DFT results

Compound & Symmetry & Case & Method & Remark & Volume per atom [A^3/atom] & experiment \\
\hline
LaY$_3$Co$_2$In$_2$ & Cm & (001) in-plane biaxial strain of +2% & DFT (PBEsol) & - & 24 & - \\
PbAs & P$\bar{3}$m1 & - & rev-vdW-DF2 & - & 30 & - \\
CsRb3Na2Li2Te4 & Fmm2 & - & PET-OMat-S (machine-learned potential) & - & 37 & - \\
Cu$_3$NbSe$_3$Te & R3m & - & HSE06 hybrid DFT & - & 24 & - \\
In$_4$Al$_3$P$_5$As$_2$ & R3m & at 6 GPa & HSE06 hybrid DFT & - & 22 & - \\
Zr$_3$PdNiCuAl$_3$ & P$\bar{6}$ & (11$\bar{2}$0) in-plane biaxial strain of -0.75% & MACE-MPA-0 (machine-learned potential) & - & 17 & - \\
Sn$_3$S$_2$Se$_2$Te$_2$ & P3m1 & P3m1 ordering, 33% unlike pairs & r2SCAN+D3(BJ) & - & 27 & - \\
LuAl$_2$Ga$_6$ & P6/mmm & - & r2SCAN-L & - & 18 & - \\
BaYCu$_2$Ga$_2$ & P$\bar{3}$m1 & uniaxial strain ε = -1.2% along [1$\bar{1}$00] & r2SCAN meta-GGA & - & 23 & - \\
TeBi2 & P-3m1 & at 1 GPa & rev-vdW-DF2 & - & 34 & - \\
luzonite Cu$_3$AsS$_4$ & - & (100) in-plane biaxial strain of -1.2% & r2SCAN meta-GGA & - & 18 & unstrained Cu3AsS4 (Pmn21): volume 18.37 Å³/atom (diffraction) \\
CaMg$_2$Hf$_9$C$_3$ & P$\bar{3}$m1 & - & MACE-MPA-0 (machine-learned potential) & - & 19 & - \\
Nb6MnMg & Pm-3 & - & r2SCAN+SOC & - & 17 & - \\
SiC$_7$ & Cm & - & AM05 & - & 7 & - \\
La$_2$Ni$_4$CuSi$_3$ & P$\bar{4}$m2 & - & SevenNet-l3i5 (machine-learned potential) & - & 16 & - \\
Ga$_5$NPAs$_3$ & P1 & P1 ordering, 45% unlike pairs & PET-OMat-S (machine-learned potential) & - & 20 & - \\
Hf5MoRu4 & P4/mmm & - & vdW-DF-cx & - & 17 & - \\
MoPtAu & Cmmm & - & r2SCAN meta-GGA & - & 16 & - \\
CdHg$_7$S$_5$Se$_3$ & P3m1 & - & r2SCAN meta-GGA & - & 27 & - \\
Ta$_7$Fe & Im$\bar{3}$m & - & MS-B86bl & - & 17 & - \\
CdN3 & P21/c & - & PET-OMat-S+D3(BJ) (machine-learned potential) & doubtful: it relaxed to a cell whose proportions differ from the given one's by over 8% & 15 & - \\
Rb2PbTe2 & Ibam & - & PET-OMat-S (machine-learned potential) & - & 49 & - \\
Y$_5$Ge$_3$ & P6$_3$/mcm & at 3 GPa & r2SCAN meta-GGA & - & 24 & - \\
LiHg$_2$TlS$_4$ & I$\bar{4}$2m & - & r2SCAN meta-GGA & - & 25 & - \\